First-principles data

| Compound | Space group | System | Functional | Remark | Result | expt. |
|---|---|---|---|---|---|---|
| Bi2Sb2Se3TeS2 | Cm, #8 | - | PBE+D3(BJ) | - | mean Te–neighbor distance (3 nearest neighbors) 3.067 Å; mean S–neighbor distance (3 nearest neighbors) 2.856 Å | - |
| CsPbBr3 | I4/mcm | - | PBE | - | enthalpy of formation -1.41 eV per atom | - |
| Mo3CP2 | R32, #155 | O-on-C substitution, 1 in 4 | PBE | doubtful: it includes the strain energy of another functional's geometry | energy of substitution -1.11 eV | - |
| SnGeN2(010) surface | Ima2, #46 | 7.8 Å film | PBE | - | theoretical minimum direct band gap 1.886 eV | - |
| Si3C(100) surface | Pmn21, #31 | 8.4 Å film | PET-OMat-S (machine-learned potential) | - | surface energy σ 1.27 J m⁻² | - |
| In2GaSb3 | P3m1 | (11-20) surface, 6.8 Å film | PBEsol | - | surface energy σ 0.48 J m⁻² | - |
| MnP-type NiGe(001) surface | - | 5.7 Å film | PBE | - | density of states N(E) averaged over approximately E_F ± 0.2 eV 0.561 states/eV per atom | - |
| Sn3SiGe4 | Cm, #8 | Bi-on-Sn substitution (site 1 of 3), 1 in 12 | PBEsol | - | theoretical energy gap between occupied and unoccupied states 0.000 eV | - |
| LiFeP | P4/nmm | (100) surface, 9.1 Å film | PBEsol | doubtful | surface energy σ 1.85 J m⁻² | - |
| niningerite (MgS) | - | (001) surface, 7.8 Å film | PBEsol | - | valence band maximum below the vacuum level 5.58 eV | - |
| Sc3Y2N5(010) surface | Immm, #71 | 9.4 Å film | PBE | - | surface energy σ 1.01 J m⁻² | - |
| SnSiGe2 | I212121, #24 | - | PBEsol | doubtful: the gap is so narrow that the bands may be crossed or inverted | theoretical energy band gap 0.07 eV | - |
| TiNbO4 | Cmmm | (010) surface, 3.4 Å film | WC | doubtful: it includes the strain energy of another functional's geometry | surface energy σ 1.15 J m⁻² | - |
| SnGeSi2O8 | P1, #1 | - | SevenNet-l3i5 (machine-learned potential) | - | polycrystalline shear wave velocity 2.391 km/s; elastic-constant Debye temperature T_D 296.9 K | - |
| Ru2TaTi | P4/mmm, #123 | - | PBE | doubtful: it includes the strain energy of another functional's geometry | enthalpy of formation -0.54 eV per atom | - |
| InHf3N4 | Pm-3m, #221 | neutral missing Hf atom, 32-atom cell, from the pure elements | WC | doubtful: it includes the strain energy of another functional's geometry | ΔE_f 2.34 eV | - |
| fluorite-type CoSi2 | Fm-3m | (111) surface, 6.2 Å film | PET-OMat-S (machine-learned potential) | - | surface energy σ 1.28 J m⁻² | - |
| SnHfS4 | C2/m, #12 | two-dimensional crystal, 2 layers | LDA | - | EA 6.61 eV | - |
| MoV4Ta | F-43m, #216 | neutral B in an interstitial position, 24-atom cell | PBEsol | - | largest host-atom relaxation distance 0.495 Å | - |
| PdSe2 | Pa-3 | neutral Pd vacancy, 24-atom cell, Pd-rich | PBEsol | - | ΔE_f 0.87 eV | - |
| PdPt3 | Pm-3m | (111) surface, 11.4 Å film | PBE | doubtful | density of states N(E) averaged over approximately E_F ± 0.2 eV 1.895 states/eV per atom | - |
| SbVS4 | P2/m, #10 | two-dimensional crystal, 2 layers | PBE+D3(BJ) | doubtful | cleaving energy 0.44 J m⁻² | - |
| BiSnSbSe4 | - | Ge-on-Bi substitution in a sheet, 1 in 4 | PBEsol | - | energy of substitution 0.67 eV | - |
| MoTaN2 | P-3m1, #164 | vanadium-on-Mo substitution (site 1 of 2), 1 in 8 | vdW-DF-cx | - | density of states N(E) averaged over approximately E_F ± 0.4 eV 0.421 states/eV per atom | - |
| Li | - | (110) slab, about 7 Å thick | r2SCAN | - | E_vac − E_F 3.36 eV | - |
| Mo3TiN4 | P63/mmc, #194 | - | MACE-MPA-0 (machine-learned potential) | - | K_0 384 GPa | - |
| Sc3In2N5 | Immm | - | LDA | - | lattice parameter a 3.195 Å; b-axis lattice constant 4.528 Å; lattice constant c 15.88 Å; calculated density 6.283 g/cc; mean nearest-neighbor separation 2.223 Å; mean In–neighbor distance (6 nearest neighbors) 2.282 Å | - |
| Ni | Im-3m, #229 | - | WC | - | magnetic moment 0.57 μB per atom | Ni (bcc, Im-3m): saturation moment per atom = 0.52 μB (film, grown on GaAs(100), thickness up to 3.5 nm) |
| rhombohedral Bi(0001) surface | R-3m, #166 | 3.9 Å film | LDA | - | valence band maximum below the vacuum level 4.96 eV | - |
| LiC | Immm | - | PBE | - | K_0 42 GPa | bulk modulus = 39 GPa (powder, synchrotron XRD in a diamond anvil cell) |
| rock-salt KH(001) surface | - | 5.6 Å film | PBEsol | - | slab thickness d between the centres of the outermost atoms 2.812 Å | - |
| Nb2VTaO10 | Cm, #8 | - | HSE06 | doubtful: it includes the strain energy of another functional's geometry | energy of mixing ΔE_mix (reference states: TaNbO5 and VNbO5, both in space group C2/m) 23.17 meV/atom | - |